Computed values

1. ordered Ga0.25Al0.75N (Pm), C substitutional on N (site 2 of 4), 1 in 16: HSEsol theoretical max. energy gap near EF 3.057 eV, theoretical electronic gap between occupied and empty levels 1.219 eV, M_tot per cell 1 Bohr magnetons, maximum atom-resolved spin moment 0.334 Bohr magnetons; vs measured: Ga0.25Al0.75N (alloy, wurtzite, P63mc): band gap 5.25 eV (film, 300 K, deep-UV photoluminescence)
2. Nb3SnS8, two-dimensional (2D) nanosheet: PBE (remark: doubtful: the cell and its end members may not have kept one structure) ΔE_mix vs. isostructural 2D SnS2 and 2D NbS2 63.71 meV/atom
3. InSb3Te6 (Cm): PBE+D3(BJ) mean atomic volume 31.0 A^3/atom
4. Sn4Ge7Si (P3m1), neutral Ge antisite on the Sn site (site 1 of 4), 36-atom cell: r²SCAN average outward displacement of the defect's nearest neighbors -0.138 Å, maximum atomic displacement in the host lattice 0.166 Å
5. Nb3WSi8 (Immm), (010) surface, 8.1 Å film: PBE surface energy 1.90 J/m^2
6. W(111) surface (Pm-3n), 6.9 Å film: PBEsol mean density of states in a window of roughly ±0.2 eV centred on EF 1.010 states/eV per atom
7. Pb4S3O, two-dimensional (2D) nanosheet: SCAN (remark: doubtful: it includes the strain energy of another functional's geometry) heat of formation -0.45 eV per atom
8. Sn3S2Se4 (Cm), two-dimensional (2D) nanosheet, 1 layer: optB88-vdW theoretical electronic band gap 0.85 eV
9. Ga2AlAsSb2(11-20) surface (P3m1), 6.4 Å film: r²SCAN electron affinity (EA) 4.70 eV
10. HfZrSe3Te (P21/m), two-dimensional (2D) nanosheet, 1 layer: PBE+D3(BJ) work function Φ 4.98 eV
11. BAlAsSb (Pmm2), neutral B vacancy, 32-atom cell: PBE mean density of states in a window of roughly ±0.4 eV centred on EF 0.201 states/eV per atom
12. rock-salt HfN(001) surface (Fm-3m), 11.4 Å film: PET-MAD-S 1.6 (machine-learned potential) surface energy 1.44 J/m^2
13. TiTaS2 (Imm2): PBE mean atomic volume 15.2 A^3/atom
14. TiSnSe4 (P2/m), sheet, 1 layer: PBE+D3(BJ) cleavage energy 0.42 J/m^2
15. Hf3Fe3PbGe2 (P-62m): MS2 mean density of states in a window of roughly ±0.4 eV centred on EF 0.563 states/eV per atom
16. B2 RhAl (Pm-3m), (110) surface, 17.0 Å film: PBEsol (remark: doubtful: it includes the strain energy of another functional's geometry) surface energy 2.17 J/m^2
17. YSc4N5 (C2/m), neutral Sc vacancy defect (site 1 of 2), 30-atom cell, from the pure elements: BLYP (remark: doubtful: it includes the strain energy of another functional's geometry) formation energy E_f 8.73 eV
18. Ta3B2, film with its surfaces parallel to the (100) planes, about 9 Å thick, with Mo for the outermost Ta: PBE mean density of states in a window of roughly ±0.2 eV centred on EF 0.597 states/eV per atom
19. Cu2CdSnO4 (P312), neutral Cu vacancy defect, 24-atom cell, from the pure elements: r²SCAN (remark: doubtful: it includes the strain energy of another functional's geometry) formation energy E_f 1.22 eV
20. CdSiCS (P3m1): PET-OMAD-S (machine-learned potential) mean atomic volume 15.4 A^3/atom
21. TiO2(010) surface (Pnma), 9.4 Å film: PBE mean nearest-neighbour (NN) spacing 1.833 Å, geometric slab thickness excluding atomic radii 8.150 Å, minimum interatomic distance 1.792 Å
22. alpha-PbO (P4/nmm): r²SCAN theoretical direct gap Eg,dir 2.546 eV; vs measured: smallest direct gap 2.84 eV (300 K, optical absorption)
23. VTaC2(110) surface (P4/mmm), 8.7 Å film: r²SCAN mean density of states in a window of roughly ±0.2 eV centred on EF 0.530 states/eV per atom
24. Ti3CoPd2Ge3(010) surface (Amm2), 17.2 Å film: PBE mean density of states in a window of roughly ±0.2 eV centred on EF 0.765 states/eV per atom
25. L10 FePt (P4/mmm): EAM (force field) mean atomic volume 12.8 A^3/atom; vs measured: volume 13.70 Å³/atom (diffraction)
26. CdInAlO4 (Imma), neutral Cd vacancy, 28-atom cell: PBE theoretical max. energy gap near EF 1.057 eV, theoretical electronic gap between occupied and empty levels 0.000 eV
27. HfSSe (P3m1), sheet, 2 layers: HSE06 theoretical electronic band gap 1.35 eV
28. orthorhombic MgSiN2(010) surface, 6.5 Å film: PBEsol ionization energy 5.46 eV
29. MoSi3C4 (P3m1), neutral Cu at an interstitial site, 32-atom cell: r²SCAN (remark: doubtful: the average over energy may be far from the value at the Fermi level itself, and can even change the other way) mean density of states in a window of roughly ±0.4 eV centred on EF 0.319 states/eV per atom
30. Ti5Nb2N7 (C2/m), neutral Ti vacancy defect (site 1 of 3), 42-atom cell, from the pure elements: r²SCAN (remark: doubtful: it includes the strain energy of another functional's geometry) formation energy E_f 2.43 eV
31. Hg2In3GaSe8 (C2): mBJ directional harmonic mean hole mass ⟨1/mh*⟩⁻¹ 0.405 m_0
32. Cu3Au-type MnPt3, neutral H at an interstitial site, 32-atom cell: PBE (remark: doubtful) maximum atom-resolved spin moment 3.776 Bohr magnetons